DFT results

PdPtAg2 (F222) | HISS | calculated electronic band gap 0.0 eV
La2HfZrO7 (Cm), at 10 GPa | DFT (r2SCAN) | calculated electronic band gap 3.5 eV
Ta-Nb compound Ta₂Nb₇ (C2/m), +2% biaxial strain in the (100) plane | HSE12s | calculated electronic band gap 0.0 eV
LaAuCdSb₂ (lanthanum gold cadmium antimonide) (P3m1), on the lattice of LaAuZnSb2 | LDA (VWN) | calculated electronic band gap 0.0 eV
Zn₃Si (zinc silicide) (Pmm2) | HISS | calculated electronic band gap 0.0 eV
ordered Ta₀.₅Nb₁.₅Ni (Amm2), -2.4% biaxial strain in the (100) plane | hybrid DFT (HSE06) | calculated electronic band gap 0.0 eV
Ge₂Si (I4₁/amd), +1% biaxial strain in the (110) plane | hybrid DFT (HSE06) | calculated electronic band gap 0.9 eV
Rb₂TlInO₄ (rubidium thallium indium oxide) (P2/m) | r2SCAN50 | calculated electronic band gap 5.4 eV
W2Ta (Cmmm) | hybrid DFT (HSE06) | calculated electronic band gap 0.0 eV
Zr₆Al₃CN₂ (C2/m) | HSE12s | calculated electronic band gap 0.0 eV
Al₃P₂As (P3m1), -0.75% uniaxial strain along [1-100] | r2SCANh | calculated electronic band gap 2.1 eV
CdZnSn₂As₄ (cadmium zinc tin arsenide) (I-4) | hybrid DFT (HSE06) | calculated electronic band gap 0.4 eV
Ga₂Te₅ (digallium pentatelluride) (I4/m), +3.6% shear strain between [001] and [110] | hybrid DFT (HSE06) | calculated electronic band gap 1.6 eV [lab value: Ga2Te5 (I4/m): smallest direct gap = 1.36 eV (film, optical absorption corrected for scattering)]
Ta-V-Mo-Ga compound Ta₂VMoGa₂ (P-4m2), on the lattice of Hf2VMoGa2 | PBEsol+DMFT | calculated electronic band gap 0.0 eV
NaBi₂TaO₆ (sodium bismuth tantalum oxide) (R3), -3% biaxial strain in the (10-10) plane | DFT (r2SCAN) | calculated electronic band gap 3.4 eV
Sc₂GaN₃ (scandium gallium nitride) (P-3m1), +1% biaxial strain in the (0001) plane | LAK | calculated electronic band gap 1.4 eV